LiSb<sub>3</sub>O<sub>4</sub>Cl<sub>2</sub> in #38, +3% biaxial strain in the (100) plane, other dimensions held by r²SCAN+rVV10 => E(ε) − E(0) 13.28 meV per atom, average in-plane stress (tensile positive) 4.006 GPa
Ti<sub>2</sub>W<sub>2</sub>Ru in #139 by LDA => electronic DOS in a window of about ±0.2 eV centered on the Fermi energy 0.566 states/eV per atom
Cu3Au-type HfIr<sub>3</sub> by PET-OMAD-S (machine-learned potential) => lowest Γ-point phonon frequency excluding acoustic modes (imaginary reported as negative) 131.0 cm⁻¹
HfTa<sub>2</sub>VC<sub>2</sub> in #6 by r²SCAN+SOC => volume 13.6 Å^3/atom
Ti<sub>4</sub>PdPt<sub>3</sub>Ge<sub>4</sub> in #215 by HSE06 => volume 17.3 Å^3/atom
Sc<sub>2</sub>ZrSe<sub>4</sub> in #65 by HISS => calculated bandgap 0.00 eV
MgLaYAl in #216 by HSE06 => volume 27.0 Å^3/atom
Y<sub>6</sub>O in #162 by HSE12 => electronic DOS in a window of about ±0.2 eV centered on the Fermi energy 1.041 states/eV per atom
YPdCdGe2 in I-4m2 by PBEsol => formation energy per atom -0.60 eV atom⁻¹
Mg<sub>4</sub>SSe<sub>2</sub>Te in #115 by r²SCAN+rVV10 (remark: doubtful: it includes the strain energy of another functional's geometry) => formation energy per atom -1.38 eV atom⁻¹
ScRbO2 in R-3m by r2SCAN => onset energy of strong light absorption (abs. coeff. 10/μm) 4.777 eV, 589 nm reflectivity 11.17 %, n at 589 nm 2.004, imaginary part of the refractive index at 589 nm 0.000, n at 193 nm 2.096, imaginary part of the refractive index at 193 nm 0.551
ScFe<sub>2</sub>In in #225 by PBEsol+SOC => electronic DOS in a window of about ±0.2 eV centered on the Fermi energy 1.723 states/eV per atom, largest on-site spin moment 1.908 Bohr magnetons, highest atom-resolved orbital moment m<sub>L</sub> in absolute value 0.102 Bohr magnetons
In<sub>2</sub>Al<sub>2</sub>SbAs<sub>3</sub> in #115 by MACE-MPA-0 (machine-learned potential) => volume 27.6 Å^3/atom
TiNbMoCu in #216, +1% biaxial strain in the (001) plane, other dimensions held by HSE06 (remark: without LO-TO splitting) => highest optical phonon frequency at Γ 232 cm⁻¹
chalcopyrite ZnGeAs2 in I-42d by HSE06 => calculated min. direct gap 0.974 eV [experiment: band gap = 1.16 eV (thermal gap, extrapolated to 0 K, conductivity)]
Sn2GeSiO8 in C2/m by PBEsol => volume 10.3 Å^3/atom
Hg<sub>2</sub>Mn<sub>2</sub>S<sub>3</sub>Te in #6 by optPBE-vdW => volume 24.7 Å^3/atom
L12 ZrRh<sub>3</sub> in #221, +1.2% biaxial strain in the (111) plane by HSE06 (remark: without LO-TO splitting) => highest optical phonon frequency at Γ 216 cm⁻¹
Ca<sub>4</sub>AsSeSCl in #119 by r2SCAN (remark: without LO-TO splitting) => highest optical phonon frequency at Γ 229 cm⁻¹
ordered In<sub>0.8</sub>Ga<sub>0.2</sub>Sb in #44, +2.4% biaxial strain in the (001) plane by LDA => volume 33.2 Å^3/atom
Ga<sub>2</sub>AlAs<sub>3</sub> in #119, at 1 GPa by PBEsol => volume 22.5 Å^3/atom
Hg<sub>2</sub>Zn<sub>3</sub>Se<sub>2</sub>Te<sub>3</sub> in #160 by Stillinger-Weber (force field) => C<sub>44</sub> 20.16 GPa, polycrystalline Poisson's ratio ν (Hill average) 0.335, longitudinal acoustic velocity (polycrystalline average) 3.469 km/s, shear sound speed (polycrystalline) 1.728 km/s, θ<sub>D</sub> from elastic constants 190.0 K
CsIrTe<sub>2</sub> in #166, +2.25% uniaxial strain along [0001], other dimensions held by AM05 => calculated min. direct gap 0.954 eV
L12 Mn3Ge in Pm-3m, +2% biaxial strain in the (001) plane by r2SCAN => electronic DOS in a window of about ±0.2 eV centered on the Fermi energy 0.683 states/eV per atom, mean Fermi velocity ⟨v<sub>F</sub>⟩ 2.975 10⁵ m/s, spin polarization near the Fermi level -33.54 %, largest on-site spin moment 3.295 Bohr magnetons, E(ε) − E(0) 6.762 meV per atom, average in-plane stress (tensile positive) 3.760 GPa [experiment: unstrained Mn3Ge (Pm-3m): ordered moment = 0.87 μB (powder, for Mn, saturation magnetisation per Mn)]